r2SCAN meta-GGA predicts that Ta4Cu3 [P6/mmm] has an enthalpy of formation of 0.02 eV atom⁻¹.
r2SCAN+rVV10 gives DyLiRb2Br6 [Fm-3m] a shear modulus G of 12 GPa and a Young's modulus E of 31 GPa.
r2SCAN meta-GGA predicts that PtLaO3 [P2_1/c] has an enthalpy of formation of -2.19 eV atom⁻¹.
r2SCAN+rVV10 predicts that Sn3Ca3Li [C2/m] has a compression modulus of 40 GPa.
the study of adsorption in HSE06 (starting from r2SCAN's structures) gives a Rh2Zr4N(111) slab [Fd-3m] a HSE06 adsorption energy of CO of -2.939 eV.
As measured, MoB (Cmcm) has a band gap of 0 eV (β, metallic, no gap). r2SCAN meta-GGA predicts that β-MoB [Cmcm] has a calculated VBM–CBM gap of 0.00 eV.
r2SCAN+U gives Fe4DyBaO7 [P1] a mass density of 5.85 g/cm3 and an E_compound − E_competing phases of 50 meV per atom.
r2SCAN meta-GGA predicts that CuZn2GaTe4 [I-42m] has a mass density of 5.76 g/cm3, an E_compound − E_competing phases of 5 meV per atom and a cohesive energy of 2.79 eV atom⁻¹.
r2SCAN meta-GGA gives NaGeAs [P6_3mc] a mean atomic volume of 23.4 A^3/atom.
HSE06 hybrid DFT gives V8MgCa7O16 [C2/m] an enthalpy of formation of -2.71 eV atom⁻¹.
r2SCAN meta-GGA gives Sc2C [P-3m1] a degree of elongation of the equilibrium particle shape of 1, a Wulff shape flatness of 1.37, a weighted surface energy γ̄ (Wulff shape) of 1.22 J/m2 and an E_f of a 5 nm nanoparticle of -0.369 eV atom⁻¹.
r2SCAN meta-GGA predicts that Bi2SeS2 [R-3m] has a mean atomic volume of 28.4 A^3/atom.
r2SCAN meta-GGA predicts that Zn2SiTe4 [I-42m] has a calculated VBM–CBM gap of 1.65 eV.
r2SCAN meta-GGA predicts that Mg3TeO6 [R-3] (gap: HSE06, wavelength: 589, thickness: 500) has a calculated Kane energy E_P of the lowest direct interband transition of 0.00 eV.
the study of adsorption in HSE06+D4 (starting from r2SCAN's structures) predicts that the (001) surface of Ac3Mg2Au3In [Amm2] has a HSE06-D4 adsorption energy of CO of -1.34 eV.
r2SCAN+rVV10, against HSE06's band edges gives an arsenic-on-selenium substitution (AsSe) in RhSe2Cl7 [P2_1/c] an ionization energy of the deepest defect level, measured from the nearer band edge of 1.41 eV, a donor CTL below the CB minimum of 1.94 eV and a depth of the impurity acceptor level above the top of the valence band of 1.84 eV.
r2SCAN+rVV10 predicts that Pd3Cs2S4 [Fmmm] has an enthalpy of formation of -0.90 eV atom⁻¹.
r2SCAN meta-GGA predicts that Al7In8Cu16BiSe16S16 [P1] has a m_h* along the heaviest direction of 3.55 m₀, a splitting between the top two valence bands at the VBM of 0.22 eV, a closest approach in energy of the top valence band to the next lower band around the VBM of 0.00 eV and a splitting between the spin-up and spin-down valence band maxima of 0.00 eV.
the study of a defect in HSE06 (with r2SCAN+rVV10's lattice and size correction) gives Cr on Mg's site in Mg3CdTe4 [P-4m2] a HSE06 donor charge transition level below the conduction band minimum of 2.43 eV, a HSE06 acceptor ionisation energy of the defect, measured from the top of the valence band of 1.80 eV and a HSE06 energy separation between the deepest defect level and the nearest band edge of 0.97 eV.
Experiment gives WMnO4 (P2/c) a volume of 11.58 Å³/atom (diffraction). r2SCAN+rVV10 predicts that huebnerite WMnO4 has a mean atomic volume of 11.3 A^3/atom.
Experiment gives WS2 (P63/mmc) a formation enthalpy of -259.41 kJ/mol (298 K). HSE06+D3 gives WS2 [P6_3/mmc] an enthalpy of formation of -0.91 eV atom⁻¹.
r2SCAN meta-GGA predicts that the neutral mercury vacancy (VHg) in HgCuAgSiS4 [I-4] (Hg-rich) has a formation enthalpy of 1.07 eV.
r2SCAN+rVV10 gives ZnC4H2O4·2H2O [P2_1/c] a magnetic moment of 0.00 Bohr magnetons per atom.
r2SCAN meta-GGA predicts that a Sr3SiO5(112) slab [I4/mcm] has a γ_surf of 1.05 J/m2.